Computed values

HISS+SOC run on In6P3Sb2As [C2/m, no. 12] finished: V/N = 23.1 Å³ per atom
PBEsol run on La3ZnIn2 [P4/mmm, no. 123], (001)-plane biaxial strain: +0.75% finished: V/N = 28.1 Å³ per atom
LDA run on ordered NbTe0.5Se1.5 [P3m1, no. 156] finished: V/N = 21.1 Å³ per atom
r²SCAN run on Sc6Sn2O [Fm-3m, no. 225] finished: V/N = 20.0 Å³ per atom
GFN1-xTB (tight binding) run on Ge6SiC [R3m, no. 160], +0.5% axial strain in the [0001] direction finished: V/N = 21.2 Å³ per atom
r²SCAN run on two-layer pseudowollastonite (calcium metasilicate) [C2/c, no. 15], (001)-plane biaxial strain: -1% finished: V/N = 13.0 Å³ per atom; vs lab value: unstrained CaSiO3 (C2/c): volume = 13.27 Å³/atom (diffraction)
r2SCAN+rVV10 run on PdSiS3 [C2/m] finished: V/N = 20.7 Å³ per atom
WC run on LiRhS2 [P-3m1] finished: V/N = 15.6 Å³ per atom
LDA run on H4PF [P-43m, no. 215] finished: V/N = 8.0 Å³ per atom
r2SCAN+D3(BJ) run on VO4 [C2/c, no. 15] finished: V/N = 11.5 Å³ per atom
HSE06 run on La2MnCoSi6 [Amm2, no. 38], (001)-plane biaxial strain: -0.75% finished: V/N = 16.7 Å³ per atom
SCAN+rVV10 run on Al6PAs2Sb3 [P3m1, no. 156], (0001)-plane biaxial strain: -1.5% finished: V/N = 24.8 Å³ per atom